Computed values

[PBEsol] TaV₂MoSe₆ in R3 (remark: doubtful: it includes the strain energy of another functional's geometry): ΔEf = -0.56 eV atom⁻¹
[PBEsol] ordered CdSe₀.₇₅S₀.₂₅ in Pm-3m: calculated bandgap = 0.00 eV
[HSE06@PBE] ordered Ge₁.₅Si₁.₅N₄ in C2, +4.5% shear strain between [010] and [001]: calculated bandgap = 4.50 eV
[r2SCAN] MoWCO in P3m1: mean density of states in a window of roughly ±0.2 eV centred on EF = 0.362 states/eV per atom, mean Fermi velocity ⟨vF⟩ = 3.008 10⁵ m/s
[rev-vdW-DF2] Cs₂CuInCl₆ in Fm-3m: density of states at the Fermi energy = 0.141 states/eV per atom
[PBEsol] ZrTa in R-3m: ΔEf = 0.24 eV atom⁻¹
[HSE06@PBE] cubic ZrO₂ in Fm-3m, at 3 GPa: calculated direct band gap = 5.638 eV [measured: ZrO2 (monoclinic, P21/c) at ambient pressure: smallest direct gap 5.3 eV (electron energy loss spectroscopy)]
[PET-MAD-S 1.6 (machine-learned potential)] ordered CoGe₀.₂₅Si₀.₇₅ in R3, -3% biaxial strain in the (10-10) plane: mean atomic volume = 10.5 Å³ per atom